First-principles data

Within r2SCAN+D3(BJ), PtSSe [C2/m] is found to have a unit-cell edge length a of 21.91 Å, a lattice parameter b of 3.632 Å and a lattice constant c of 6.290 Å.
When YTaO4 (P2/c) is measured, the optical gap is 5.1 eV (at an unstated temperature, from absorption and luminescence, on a powder). M'-YTaO4 was studied in CAM-B3LYP, where its calculated band gap E_g equals 8.9 eV.
Within DFT-PBEsol, a Ga-on-Ti substitution in CsNaTiO3 [Cmcm] (1/8 substitution) is found to have a net spin magnetisation per cell of 1 μ_B and a largest atomic spin magnetic moment of 0.350 μ_B.
Within HISS, BeAg2SiS4 [I-4] is found to have a calculated widest band gap in the vicinity of the Fermi level of 3.999 eV and a calculated energy separation between the highest filled and lowest empty states of 3.999 eV.
Within PBEsol+DMFT, a neutral La vacancy in LaNiO3 [Imma] (periodic cell with 40 atoms) is found to have a highest long-lived on-site d-electron moment in the paramagnetic (PM) phase of 0.391 μ_B and a largest equal-time local magnetic moment of any d shell of 1.299 μ_B.
A nanosheet of BiSbSeTe2 [R-3m] (number of layers: 1) was studied in HSE06+D3(BJ), where its calculated band gap E_g equals 1.2 eV.
The (100) surface of GaAl2As3 [Pmn21] (6.0 Å film) was studied in DFT-PBEsol, where its calculated band gap E_g equals 0.2 eV.
Within DFT-PBEsol, NbRu3Ge2(101) [P4/mmm] (5.7-Å-thick slab) is found to have a vacuum work function of 4.5 eV.
A nanosheet of Bi2In3SbTe9 was studied in DFT-HSE06 (remark: doubtful), where its ionization potential (IP) equals 5.6 eV.
Within DFT-PBEsol, a neutral O vacancy (site 2 of 8) in SiO2 [P1] (periodic cell with 24 atoms) is found to have a mean outward relaxation of the nearest neighbours around the defect of -0.154 Å and a maximum change in position of a host atom of 0.280 Å.
Within DFT-HSE06, Ba3IrO6 [C2/m] is found to have an E_form of -2.0 eV/atom.
Within BEEF-vdW, TiCoAl(100) [I4mm] (8.5-Å-thick slab) is found to have a vacuum work function of 4.1 eV.
Within DFT-r2SCAN, neutral O in an interstitial position in Cs3RbBr4 [I4/mmm] (periodic cell with 32 atoms) is found to have a calculated widest band gap in the vicinity of the Fermi level of 3.198 eV and a calculated energy separation between the highest filled and lowest empty states of 3.198 eV.
Within DFT (LDA), a Cl-on-Se substitution (site 2 of 2) in La4SbSe3 [Pmmm] (1/12 substitution) is found to have a DOS near E_F (about ±0.4 eV) of 0.523 states/eV per atom.
Within DFT-PBEsol, neutral antisite Sb on the Ga sublattice (site 3 of 6) in Ga6PAs4Sb [Pmm2] (pure-element reservoirs, 24-atom supercell) (remark: doubtful) is found to have a defect formation enthalpy ΔH_f of 2.2 eV.
Within TM, Tl4ZrSe4 [C2/m] (remark: doubtful) is found to have a CBM effective mass of 0.59 m_0.